[DFT-r2SCAN] Ba3CaTe4 [Cmmm], -1% biaxial strain in the (001) plane: average volume per atom = 41 Å³/atom
[rev-vdW-DF2] Sr2LiSi [Amm2, No. 38]: average volume per atom = 31 Å³/atom
[SG4] Mg5S4Se [I4/mmm]: average volume per atom = 18 Å³/atom
[DFT-PBEsol] SrPt3Ga2 [P6/mmm, No. 191]: average volume per atom = 18 Å³/atom
[EAM (force field)] TiNi3Pt [Cm]: average volume per atom = 13 Å³/atom
[rVV10] Sn2Bi2Te5 [P-3m1, No. 164]: average volume per atom = 35 Å³/atom
[rVV10] As4Se5 [P2_1/m, No. 11], at 3 GPa: average volume per atom = 25 Å³/atom
[DFT (LDA)] Pt4BP [P4/mmm]: average volume per atom = 14 Å³/atom
[DFT-PBEsol] calcium tetrafluoroberyllate (CaBeF4) [I4_1/a, No. 88]: average volume per atom = 11 Å³/atom
[PET-OMat-S (machine-learned potential)] YSc3Cu4Si4 [C2/m, No. 12]: average volume per atom = 17 Å³/atom
[PET-OMAD-S (machine-learned potential)] LaAlGe [I41md]: average volume per atom = 23 Å³/atom [measured: volume 23.23 Å³/atom (diffraction)]
[DFT-r2SCAN] AgCu2PTe4 [I-42m, No. 121]: average volume per atom = 27 Å³/atom
[DFT-HSE06] Si5C4Ge [Cm]: average volume per atom = 12 Å³/atom
[r2SCAN+rVV10] CaNi2AgZn2 [P-3m1, No. 164]: average volume per atom = 16 Å³/atom
[r2SCAN+SOC] Ti4TaV3Mn2 [Amm2], +1% uniaxial strain along [100]: average volume per atom = 15 Å³/atom
[DFT-r2SCAN] WZr3C4 [Amm2, No. 38]: average volume per atom = 15 Å³/atom
[DFT-PBEsol] RbK2InCl4 [P2/m]: average volume per atom = 32 Å³/atom
[DFT-r2SCAN] La3Y3Li3Mg2Al [Imm2, No. 44]: average volume per atom = 28 Å³/atom
[PET-OMat-S (machine-learned potential)] Ta2NbSi6 [C222]: average volume per atom = 15 Å³/atom
[DFT-PBEsol] RhPdO2 [R-3m]: average volume per atom = 12 Å³/atom
[SCAN] Ru2AlP [P4/mmm, No. 123]: average volume per atom = 13 Å³/atom
[BLYP+D3] alpha-oxygen [C2/m, No. 12], at 6 GPa: average volume per atom = 13 Å³/atom
[rigid-ion Morse (force field)] magnesium metasilicate post-perovskite: average volume per atom = 9 Å³/atom [measured: MgSiO3 (Pbca): volume 10.41 Å³/atom (diffraction)]
[DFT-r2SCAN] SrLuAuS3 [Cmcm]: average volume per atom = 22 Å³/atom
[SCAN] rock-salt magnesium telluride, at 1 GPa: average volume per atom = 26 Å³/atom [measured: MgTe (P63mc) at ambient pressure: volume 32.42 Å³/atom (diffraction)]
[rev-vdW-DF2] IrPdCuGa [F-43m, No. 216], -1% biaxial strain in the (001) plane: average volume per atom = 14 Å³/atom
[DFT-r2SCAN] GaAl5P6 [C222]: average volume per atom = 21 Å³/atom
[DFT-r2SCAN] TaRe [Pm-3m, No. 221]: average volume per atom = 16 Å³/atom
[EAM (force field)] ZrPd2Au [I4/mmm, No. 139], at 20 GPa: average volume per atom = 16 Å³/atom
[MACE-MPA-0 (machine-learned potential)] TaMoPt2 [Pmmm, No. 47]: average volume per atom = 16 Å³/atom
[DFT-HSE06] Ta2W3 [R-3m]: average volume per atom = 17 Å³/atom
[OFR2] ZrVB4 [P6/mmm, No. 191]: average volume per atom = 9 Å³/atom